Calculations on WCo3Si4 in R3 with PET-OMat-S (machine-learned potential) (remark: without LO-TO splitting) yield a top zone-centre optical mode of 437 cm^-1.

With PET-OMAD-S+D3(BJ) (machine-learned potential), we obtain for AgCOBr in Pmn21 (remark: without LO-TO splitting) a top zone-centre optical mode of 2113 cm^-1.

Calculations on cadmium carbodiimide in R3̄m (under biaxial strain of -1.5% in the (112̄0) plane) with PET-OMat-S (machine-learned potential) yield a volume of 14 Å³ per atom. In the lab, unstrained CdCN2 (R-3m) shows a volume of 13.10 Å³/atom (diffraction).

Calculations on Hg2SSe in Pmn21 with PET-OMat-S (machine-learned potential) yield a volume of 29 Å³ per atom.